First-principles data

Measurements on LuTaO4 (phase not stated) find a density of 9.75 g/cm³. According to DFT (LDA), lutetium orthotantalate (I-4m2) has a density of 8.492 g/cm³, a mean distance to the nearest neighbour of 1.991 Å, a lattice constant a of 3.946 Å, a lattice constant c of 10.55 Å and a mean distance from the Lu site to its 6 nearest neighbours of 2.168 Å.

At the vdW-DF level, yttrium orthoniobate (P-4m2) (at 20 gigapascals) (remark: doubtful) shows an electron effective mass of 0.61 m_e.

At the DFT (PBE) level, SnCO4 (I-4) ((001)-plane biaxial strain: -1.2%) shows a calculated band gap of 2.59 eV.

Measurements on Mo (Im-3m) find a volume of 15.59 Å³/atom (diffraction). At the DFT (PBE) level, face-centered cubic molybdenum shows a volume of 16.0 Å³/atom.